{"formula": "rhombohedral PbSe₂Sn", "sg": "R-3m, No. 166", "case": "(11-20)-oriented surface, 4.3 Å film", "xc": "DFT (PBEsol)", "ionization potential [eV]": 4.67}
{"formula": "beta-Ge₃N₄", "sg": "P6₃/m, No. 176", "case": "V_N× defect (site 1 of 2), 28-atom cell, Ge-rich", "xc": "DFT-LDA", "remark": "doubtful: it includes the strain energy of another functional's geometry", "defect formation energy [eV]": 2.63}
{"formula": "MgZnO2", "sg": "P3m1", "case": "Bi substituting for Mg (site 2 of 2), 1 in 8", "xc": "DFT (PBE)", "calculated widest gap near the Fermi level [eV]": 1.498, "calculated gap between filled and empty levels [eV]": 0.000, "lab value": "MgZnO2 (alloy, P63mc): band gap = 4.5 eV (film)"}
{"formula": "rock-salt ScS", "sg": "Fm-3m", "xc": "DFT (PBEsol)", "lattice constant a [Å]": 5.143, "density [g/cm³]": 3.760, "mean distance to the nearest neighbour [Å]": 2.572, "shortest distance between two atoms [Å]": 2.572, "lab value": "a = 5.19 Å (NaCl type, 298 K), density = 3.66 g/cm³ (NaCl type, 298 K)"}
{"formula": "Pt3TeS3Se2", "sg": "Cm", "xc": "DFT (PBE)", "remark": "doubtful", "density of states within about 0.4 eV of the Fermi level [states/eV per atom]": 0.236}
{"formula": "In3GaN3As", "sg": "P3m1", "case": "neutral N vacancy (next to 3 Ga and 1 In), 32-atom cell", "xc": "r2SCAN meta-GGA", "mean outward shift of the defect site's first shell of neighbours [Å]": -0.006, "largest shift of a host atom [Å]": 0.447}
{"formula": "hexagonal BrCl₂Na₃", "sg": "P-6m2, No. 187", "case": "(11-20)-oriented surface, 4.0 Å film", "xc": "HSE06 hybrid DFT", "calculated smallest direct gap [eV]": 6.044}
{"formula": "cubic Ni₄O₈SiTi", "sg": "F-43m, No. 216", "xc": "r2SCAN+rVV10", "largest spin moment on one atom [μB]": 1.631}
{"formula": "tetragonal Co₂S₄Zn", "sg": "I4₁/amd, No. 141", "xc": "DFT (PBEsol)", "lattice constant a [Å]": 6.709, "lattice constant c [Å]": 9.483}
{"formula": "trigonal CuP₃Si₂", "sg": "P3m1, No. 156", "xc": "DFT (PBEsol)", "density of states within about 0.4 eV of the Fermi level [states/eV per atom]": 0.366}
{"formula": "orthorhombic CsP₂S₆Tl", "sg": "Imm2, No. 44", "case": "(100)-oriented surface, 7.1 Å film", "xc": "PET-OMat-S (machine-learned potential)", "surface energy [J/m²]": 0.05}
{"formula": "MnPtS₃Se", "case": "free-standing 2D crystal", "xc": "r2SCAN meta-GGA", "remark": "doubtful", "electron affinity [eV]": 5.52}